trigonal barium disilicide [P$\bar{3}$m1], uniaxial strain ε = +1.2% along [0001] by PBEsol -> atomic volume 24.8 Å³/atom; vs expt.: unstrained BaSi2 (P-3m1): volume 25.20 Å³/atom (diffraction)
HfPdZn2 [P4/mmm] by SevenNet-0 (machine-learned potential) -> atomic volume 16.4 Å³/atom
orthorhombic PSF$_{3}$ (thiophosphoryl fluoride) [Pmn2$_{1}$], at 1 GPa by HSE06+D3 -> atomic volume 17.8 Å³/atom
cubic Zr$_{6}$CdAg [Pm$\bar{3}$] by HSE06 -> atomic volume 21.8 Å³/atom